crystal, symmetry, method, formation energy [eV atom⁻¹], experimental value
BaLaCuFeO5, "Pmm2, #25", r2SCAN+U, -2.42, -
CaAs, "P-62m, #189", r2SCAN+rVV10, -1.29, -
CrTi3N3, P4/mmm, DFT (r2SCAN), -1.61, -
Y8C4I5, P2/m, r2SCAN+rVV10, -0.97, -
layered LCO, "R-3m, #166", DFT (r2SCAN), -1.75, "formation enthalpy = -1.761 eV/atom (powder, 300 K)"
NaSrBiO3, "P31, #144", r2SCAN+rVV10, -2.02, -
MgAu3, "Pm-3m, #221", DFT (r2SCAN), -0.39, -
zinc metavanadate, "I4/mmm, #139", DFT (r2SCAN), -2.30, -
NaGdRu4P4, P4/mmm, DFT (r2SCAN), -0.91, -
Ti3C2F2, "P-3m1, #164", r2SCAN+rVV10, -2.05, -
CsCuF5, "P4/mmm, #123", DFT (r2SCAN), -1.89, -
ZrMoI2Br4, "C2/m, #12", r2SCAN+U, -1.10, -
Th5C2As4, "I4/m, #87", DFT (r2SCAN), -1.29, -
La5Bi3, "P63/mcm, #193", DFT (PBE), -0.84, -
CeCo3P2, "P6/mmm, #191", DFT (r2SCAN), -0.66, -
K2InH2(BH4), P21/m, r2SCANh, -0.35, -